First-principles data

According to HSE06, a (010)-oriented Au1 Fe1 La3 surface (C2/m) (3.8 Å film) has a theoretical band gap of 0.00 eV.

According to GW (G₀W₀@r²SCAN), a (100)-oriented Br2 Cl4 Rb2 Ti1 surface (I4/mmm) (7.1 Å film) has a theoretical band gap of 5.54 eV.

At the HSE06 level, the (010) surface of MnFe3Co (Cm) (3.9 Å film) shows a theoretical band gap of 0.00 eV.

According to r2SCAN, a sheet of AgSb2Te4 (R-3m) (2 layers) has a theoretical band gap of 0.00 eV.

According to HSE06, GePTe3 (P21/m) has a theoretical band gap of 0.00 eV.

At the PBEsol level, As1 Be2 P3 Si2 (C2) shows a theoretical band gap of 0.85 eV.

According to r2SCAN, a (10-10)-oriented Ca3 Ga3 Ge2 Pd1 surface (P-62m) (17.9 Å film) has a theoretical band gap of 0.00 eV.

According to r²SCAN+SOC, a (11-20)-oriented Ir1 Rh1 Si2 Zn4 surface (P-6m2) (4.0 Å film) has a theoretical band gap of 0.00 eV.

According to PBEsol, a (010) film of Si1 Ta1 W1 (about 9 Å thick ({100} on the underlying tetragonal axes), with Nb for the outermost Ta) has a theoretical band gap of 0.00 eV.

According to HSE06, a (010)-oriented Al6 Co5 Ru1 surface (Cmmm) (18.1 Å film) has a theoretical band gap of 0.00 eV.

At the r²SCAN+SOC level, Ag1 Ba1 P1 (P63/mmc) shows a theoretical band gap of 0.38 eV.

According to r2SCAN, a (001)-oriented Ni3 V1 surface (Pmmn) (8.7 Å film) has a theoretical band gap of 0.00 eV.

At the WC level, a (010)-oriented Al1 As3 B1 Ga1 surface (Cm) (9.4 Å film) shows a theoretical band gap of 0.73 eV.

According to HSE06, the (11-20) surface of Zr2TiVN4 (R3m) (6.2 Å film) has a theoretical band gap of 0.00 eV.

According to DD-r²SCANH, orthorhombic magnesium germanium nitride (Pna21) has a theoretical band gap of 4.86 eV. As measured, MgGeN2 (Pna21) has a band gap of 4.28 eV (film, optical transmittance).

According to HSE12s, hexagonal FeGe (P6/mmm) has a theoretical band gap of 0.00 eV. As measured, FeGe (P6/mmm) has a band gap of 0 eV (hexagonal kagome (CoSn type), metallic, no gap).

At the r2SCAN level, a (11-20)-oriented C1 N3 Ti2 Zr2 surface (R3m) (7.8 Å film) shows a theoretical band gap of 0.00 eV.

According to HSE06+D3(BJ), a sheet of Hf2 S3 Se3 Ta1 (R3) (1 layer) has a theoretical band gap of 0.00 eV.

At the GW (G₀W₀@r²SCAN) level, Al8 As1 Bi2 P5 (Pm) shows a theoretical band gap of 0.74 eV.

At the HSE06 level, Ag1 Al1 Ga5 Sr1 (P4mm) shows a theoretical band gap of 0.00 eV.

According to r2SCAN, a (101) film of Ni1 Pt1 Ta4 (about 8 Å thick, with Co for the outermost Ni) has a theoretical band gap of 0.00 eV.

At the HISS+SOC level, a (101)-oriented Ba4 P1 Sn1 surface (P4/mmm) (4.6 Å film) shows a theoretical band gap of 0.00 eV.

According to HSE06, a (100)-oriented Ru1 V4 W1 surface (Cmmm) (8.4 Å film) has a theoretical band gap of 0.00 eV.

At the HSE12s level, Ba2Ag3HgGa6 (P-6m2) shows a theoretical band gap of 0.00 eV.

According to r²SCAN+SOC, a (100)-oriented Al2 Pt1 Y1 Zn1 surface (I4mm) (12.2 Å film) has a theoretical band gap of 0.00 eV.

According to r2SCAN, a (110)-oriented Ir5 Nb4 V1 surface (P4/mmm) (6.0 Å film) has a theoretical band gap of 0.00 eV.

According to LDA, the (11-20) surface of CdZn4Se2Te3 (R3m) (8.4 Å film) has a theoretical band gap of 1.58 eV.

According to optPBE-vdW, Au1 Ba2 O4 (I4/mmm) has a theoretical band gap of 0.00 eV.

According to HSE06, a (11-20)-oriented Rb1 Sc1 Te2 surface (R-3m) (4.3 Å film) has a theoretical band gap of 2.70 eV.

According to r²SCAN0, KSbSSe (Cm) has a theoretical band gap of 2.27 eV.

At the r2SCAN level, Mn3 Nb2 Ta1 (P4/mmm) shows a theoretical band gap of 0.00 eV.

At the HSE06 level, the (101) surface of InBi (P4/nmm) (6.9 Å film) shows a theoretical band gap of 0.00 eV.